First-principles data

- Lu3Se2S2 [Cmmm]: r2SCAN+rVV10 mass density 7.68 g/cm³, E_hull (compound itself excluded from the hull) 7 meV/atom, cohesive energy E_c 5.78 eV/atom, total DOS at the Fermi energy 0.21 per eV per atom
- orthorhombic AsLaO [Cmcm]: DFT (LDA) average volume per atom 18.9 A^3/atom
- trigonal InLiS2 [P3m1]: DFT-r2SCAN mass density 3.77 g/cm³, E_hull (compound itself excluded from the hull) 53 meV/atom, cohesive energy E_c 3.55 eV/atom; vs measured: InLiS2 (Pna21): density = 3.52 g/cm³ (single crystal, as-grown, yellowish)
- tetragonal Cu2Si2Sr [I4/mmm]: isotropic Eliashberg theory in r2SCAN isotropic Migdal–Eliashberg critical temperature 0.0 K
- cubic O2Ru [Pa-3]: DFT-r2SCAN average volume per atom 9.5 A^3/atom; vs measured: O2Ru (P42/mnm): volume = 10.45 Å³/atom (diffraction)
- tetragonal AsF6Hg2 [I4/mmm]: r2SCAN+rVV10 heat of formation -1.74 eV/atom
- TiC4 [R-3m]: DFT-r2SCAN heat of formation 0.35 eV/atom
- Si2TeS3 [P21]: r2SCAN+rVV10 bulk modulus B_0 15 GPa